Computed values

Formula	Space group	System	lab value	Functional	Remark	Result
cubic TiSiO4 (titanium orthosilicate)	F-43m, cubic	-	-	r²SCAN	doubtful	directionally averaged hole effective mass (harmonic mean) 1.649 m_0
cubic BaF2	Fm-3m	-1% biaxial strain in the (110) plane	-	MACE-MPA-0 (machine-learned potential)	-	wavenumber of the lowest-lying optical phonon at the Brillouin zone centre (negative if imaginary) 162.0 cm⁻¹
ScSb3STe5	R3m	-	-	PBE+D3(BJ)	-	calculated min. direct gap 0.401 eV
tetragonal SrHfO3 (strontium hafnate)	P4mm, tetragonal	-	SrHfO3 (Pnma): band gap = 6.1 eV (film, spectroscopic ellipsometry)	GGA-PBEsol	-	calculated min. direct gap 3.978 eV